At the HSE06 level, a (100) slab of In5P4As (I-4) (14.0 Å thick) shows a calculated bandgap energy of 1.52 eV. According to vdW-DF2, a (100) slab of Fe2ZnAl (I-4m2) (5.4 Å thick) has a calculated bandgap energy of 0.00 eV. At the HSE06 level, a (001) slab of Ti3CuAl2 (P2/m) (6.8 Å thick) shows a calculated bandgap energy of 0.00 eV. According to r²SCAN+rVV10, a (101) slab of TlInF3 (I4/mmm) (12.7 Å thick) has a calculated bandgap energy of 0.00 eV. According to evGW0@r²SCAN, magnesium thioaluminate (I-42m) has a calculated bandgap energy of 5.06 eV. Experiment gives MgAl2S4 (Pnma) an optical gap of 4.33 eV (at 13 K, by optical absorption, on a single crystal). According to HSE06+D3, a sheet of HfZr2TiS8 (Pm) (1 layer) has a calculated bandgap energy of 1.58 eV. At the r²SCAN+SOC level, the (010) surface of SrZnGa (Imm2) (11.3 Å film) shows a calculated bandgap energy of 0.00 eV. According to optB86b-vdW, a (11-20) slab of CrWCN (P3m1) (5.6 Å thick) has a calculated bandgap energy of 0.00 eV.